{"compound": "magnesium cadmium zinc sulfide (MgCdZnS3)", "space_group": "Cm, monoclinic", "system": "neutral S-site vacancy (next to 1 Cd, 2 Mg and 1 Zn), relative to the pure elements, supercell of 36 atoms", "method": "HSE06", "remark": "doubtful: it includes the strain energy of another functional's geometry", "ΔEf [eV]": 3.71}
{"compound": "CsCl-type AlIr", "system": "Pd incorporated on the Ir sublattice, site fraction 1/16", "method": "optB88-vdW", "N(E) within ~0.4 eV of EF [states/eV per atom]": 0.361}
{"compound": "lithium bismuth niobium oxide (LiBi4Nb3O14)", "space_group": "C2/c, monoclinic", "method": "HSE06", "calculated maximum gap around the Fermi energy [eV]": 4.095, "calculated electronic gap between occupied and empty levels [eV]": 4.095, "experimental value": "band gap 3.0 eV"}
{"compound": "cobalt nickel silicide (CoNiSi4)", "space_group": "Pmmn, orthorhombic", "system": "(1 0 0)-oriented surface, 5.6-Å-thick slab", "method": "PBEsol", "E_surf [J m⁻²]": 1.85}
{"compound": "TaW6 intermetallic", "space_group": "R-3, rhombohedral", "system": "(10-10)-oriented surface, 6.8-Å-thick slab", "method": "PET-MAD-S 1.6 (machine-learned potential)", "E_surf [J m⁻²]": 3.59}
{"compound": "YRuO3", "space_group": "Pnma", "method": "PET-OMat-S (machine-learned potential)", "mean atomic volume [Å³ per atom]": 11.6}
{"compound": "MgZn5S3Te3", "space_group": "P3m1", "system": "neutral S vacancy (site 1 of 3), 36-atom cell, from the pure elements", "method": "r²SCAN", "ΔEf [eV]": 3.81}
{"compound": "low-temperature monoclinic BiPO4", "system": "Si incorporated on the P sublattice, site fraction 1/4", "method": "r²SCAN", "total magnetization of the cell [μ_B]": 0.998, "maximum local spin moment [μ_B]": 0.199}
{"compound": "scandium copper indium oxide (ScCu2InO4)", "space_group": "C2/m, monoclinic", "system": "Ti incorporated on the Sc sublattice, site fraction 1/4", "method": "HISS", "remark": "doubtful", "calculated maximum gap around the Fermi energy [eV]": 2.945}
{"compound": "Cu2HgGeSTe3", "space_group": "Cm", "method": "PET-MAD-S 1.6 (machine-learned potential)", "arithmetic mean of the Voigt and Reuss shear moduli [GPa]": 20.92, "Young's modulus E in the Hill approximation [GPa]": 55.56, "ν_VRH": 0.328, "polycrystalline longitudinal sound velocity [km/s]": 3.566, "aggregate shear-wave velocity VS [km/s]": 1.804, "Debye temperature from elastic wave velocities [K]": 202.4}
{"compound": "TiHf4C2N3", "space_group": "Immm, orthorhombic", "method": "SevenNet-l3i5 (machine-learned potential)", "remark": "without LO-TO splitting", "top zone-centre optical mode [1/cm]": 561}
{"compound": "barium tungsten oxide (Ba3WO6)", "space_group": "C2/m, monoclinic", "system": "(0 1 0)-oriented surface, 9.1-Å-thick slab", "method": "HSE06", "E_surf [J m⁻²]": 0.85}
{"compound": "Ga5InN3PAs2", "space_group": "Cm, monoclinic", "method": "HSE06", "remark": "doubtful: it includes the strain energy of another functional's geometry", "E_f [eV/atom]": -0.05}
{"compound": "AgVF6", "space_group": "C2/m", "system": "(100) surface, 3.9 Å film", "method": "r²SCAN", "remark": "doubtful: it includes the strain energy of another functional's geometry", "E_surf [J m⁻²]": 0.14}
{"compound": "hafnium titanium carbide (Hf2TiC2)", "space_group": "C2/m, monoclinic", "system": "(0 1 0)-oriented surface, 9.2-Å-thick slab", "method": "PBEsol", "E_surf [J m⁻²]": 1.93}
{"compound": "inverse trirutile WCr2O6", "space_group": "P42/mnm, tetragonal", "method": "PBEsol", "remark": "not the ground state", "mean atomic volume [Å³ per atom]": 10.2, "experimental value": "volume 10.28 Å³/atom (diffraction)"}
{"compound": "francium vanadium telluride (FrVTe2)", "space_group": "C2/c, monoclinic", "system": "(0 0 1)-oriented surface, 5.6-Å-thick slab", "method": "HISS", "remark": "doubtful: this k-mesh is coarse for a metal", "IP [eV]": 5.36}
{"compound": "Ge2Bi2Se5", "system": "Br incorporated on the Se sublattice (next to 3 Bi) in a sheet, dopant: Br, 20%", "method": "r²SCAN", "remark": "doubtful", "work function Φ [eV]": 4.32}
{"compound": "cesium lutetium bismuth sulfide (Cs2Lu2Bi2S)", "space_group": "I4/mmm, tetragonal", "system": "neutral Cs-site vacancy, relative to the pure elements, supercell of 35 atoms", "method": "MACE-MPA-0 (machine-learned potential)", "ΔEf [eV]": 0.84}
{"compound": "Au7GaSn2Sb2", "space_group": "I4/mmm", "system": "neutral Ga-on-Sb antisite, 24-atom cell", "method": "PBEsol", "N(E) within ~0.4 eV of EF [states/eV per atom]": 0.432}
{"compound": "CrB-type VB", "method": "r²SCAN", "a-axis lattice constant [Å]": 3.031, "b-axis length [Å]": 8.004, "c [Å]": 2.957, "density [g/cm3]": 5.718, "average distance from each atom to its closest neighbor [Å]": 2.005, "shortest interatomic contact [Å]": 1.787, "experimental value": "a = 3.059, b = 8.046, c = 2.971 Å (polycrystal, X-ray diffraction, on the paper's own axes), density 5.6 g/cm³ (specific gravity)"}
{"compound": "calcium thallium bromide (CaTl2Br4)", "space_group": "C2/m, monoclinic", "system": "(0 0 1)-oriented surface, 15.8-Å-thick slab", "method": "r2SCAN+SOC", "IP [eV]": 6.41}
{"compound": "Pb8Se3Te2S3", "space_group": "P2/m, monoclinic", "method": "r²SCAN", "remark": "doubtful: the cell and its end members may not have kept one structure", "E_mix (ref. Pb8Se3Te5 and Pb8Se3S5, both P2/m) [meV/atom]": 34.21}
{"compound": "La6CN2O3", "space_group": "C2/m, monoclinic", "system": "neutral interstitial La, 36-site supercell", "method": "WC", "N(E) within ~0.4 eV of EF [states/eV per atom]": 0.327}
{"compound": "Cu6ZnGa intermetallic", "space_group": "P-6m2, hexagonal", "system": "Si incorporated on the Ga sublattice, site fraction 1/6", "method": "r2SCAN+SOC", "remark": "doubtful: it includes the strain energy of another functional's geometry", "energy of substitution [eV]": 0.19}
{"compound": "ordered Zr0.75Ti0.25Rh(1 1 0) surface", "space_group": "P4/mmm, tetragonal", "system": "6.6-Å-thick slab", "method": "HSE06", "N(E) within ~0.2 eV of EF [states/eV per atom]": 0.434}
{"compound": "WRu2Ni2", "space_group": "Fmm2", "method": "HSE06", "N(E) within ~0.4 eV of EF [states/eV per atom]": 0.828}
{"compound": "titanium phosphide (Ti5P3)", "space_group": "P63/mcm, hexagonal", "system": "neutral interstitial P, 32-atom host supercell, P-rich regime", "method": "PET-OMat-S (machine-learned potential)", "ΔEf [eV]": -1.12}
{"compound": "triclinic NbBiO4", "system": "Be incorporated on the Bi sublattice (6-fold site), site fraction 1/4", "method": "DD-r2SCANH", "remark": "doubtful", "calculated maximum gap around the Fermi energy [eV]": 2.433, "total magnetization of the cell [μ_B]": 1, "maximum local spin moment [μ_B]": 0.230, "experimental value": "undoped NbBiO4 (P-1): band gap 3.36 eV (powder, diffuse reflectance)"}
{"compound": "Nb6Mo5Al", "space_group": "Immm", "system": "(001) surface, 6.8 Å film", "method": "r²SCAN", "average distance from each atom to its closest neighbor [Å]": 2.722, "film thickness measured between the outermost atomic centers [Å]": 4.537, "shortest interatomic contact [Å]": 2.656}
{"compound": "potassium silver gold phosphide (K4AgAuP2)", "space_group": "C2/m, monoclinic", "system": "neutral Ag-site vacancy, 32-site supercell", "method": "HSE06", "calculated maximum gap around the Fermi energy [eV]": 0.739, "calculated electronic gap between occupied and empty levels [eV]": 0.145, "total magnetization of the cell [μ_B]": 1, "maximum local spin moment [μ_B]": 0.233}
{"compound": "iron aluminum gallium boride (Fe6AlGaB)", "space_group": "P-6, hexagonal", "method": "MACE-MPA-0 (machine-learned potential)", "mean atomic volume [Å³ per atom]": 11.4}